Calculated properties

PtS3SeSn [#8], arsenic atom occupying a selenium lattice site (next to 3 Sn), sublattice concentration 1/6
functional: r2SCAN+D3(BJ)-ATM+SOC
remark: doubtful: it includes the strain energy of another functional's geometry
substitution energy: 1.85 eV

BaBr2 [#157]
functional: DFT-HSE06
calculated widest gap near the Fermi level: 4.990 eV
calculated gap between filled and empty levels: 4.990 eV

CdHg2MgTe4 [#111], indium atom occupying a cadmium lattice site, sublattice concentration 1/4
functional: WC
remark: doubtful: it includes the strain energy of another functional's geometry
substitution energy: 0.82 eV

D022 InPd3
functional: DFT-r2SCAN
lattice constant a: 4.115 Å
lattice constant c: 7.548 Å
lab value: a = 4.1, c = 7.476 Å